Task: estimate the r²SCAN result for orthorhombic K2CuNbSe4 [Fddd, orthorhombic].
Answer: density ρ 3.89 g/cm3 and E_hull (compound itself excluded from the hull) 8 meV atom⁻¹

Task: estimate the r²SCAN result for orthorhombic Ba5PdZn2 [Fmmm, orthorhombic].
Answer: heat of formation -0.23 eV/atom

Q: What does rev-vdW-DF2 give for rhombohedral DyCuS2 [R-3m, rhombohedral] (remark: 4f levels left out)?
A: The calculated minimum vertical gap between the valence and conduction bands is 1.64 eV.

Measurements on V2O(PO4) (C2/c) find an ordered moment of 1.2 μB (single crystal, for V, 4 K, single-crystal neutron diffraction). Measurements on VP0.5O2.5 (alloy, C2/c) find a saturation moment per atom of 0.0775 μB (2 K, magnetisation).
Q: What does GGA-PBE give for V2O(PO4) [I41/amd]?
A: The largest atom-resolved magnetic moment is 1.71 μ_B, the saturation magnetization is 0.00 T, the absolute DOS spin polarization at E_F is 0.0 % and the energy by which FM order is favored over the best competing order is -37 meV per magnetic atom.

Task: estimate the r²SCAN result for tetragonal Mn2Th4As3N4 [I4/mmm, tetragonal].
Answer: atomic volume 19.9 Å³/atom

Task: estimate the r²SCAN result for orthorhombic MnOs [Pmma, orthorhombic].
Answer: density ρ 15.15 g/cm3, cohesive energy 5.73 eV/atom and electronic density of states at the Fermi level N(E_F) 0.66 per eV per atom

Task: estimate the r²SCAN result for orthorhombic Sc2Ga3 [Fdd2, orthorhombic].
Answer: shear modulus 53 GPa and elastic modulus 132 GPa

Q: What does HSE06 give for monoclinic Cd3C2Se2I4 [Pm, monoclinic]?
A: The calculated minimum vertical gap between the valence and conduction bands is 2.66 eV and the density ρ is 3.62 g/cm3.

Q: What does r2SCAN+rVV10 give for rhombohedral CsLaAuSb [R3m, rhombohedral]?
A: The magnetic moment is 0.00 μB per atom.

Experiment gives Cu3(AsO4)2 (P21/c) a volume of 11.37 Å³/atom (diffraction).
Task: estimate the r²SCAN result for Cu3(AsO4)2 [P-1].
Answer: atomic volume 11.9 Å³/atom

Task: estimate the r²SCAN result for LuPtIn [P-62m] (no spin).
Answer: heat of formation -1.09 eV/atom

Task: estimate the r²SCAN result for orthorhombic TlFeS2 [Ima2, orthorhombic].
Answer: calculated bandgap energy 1.14 eV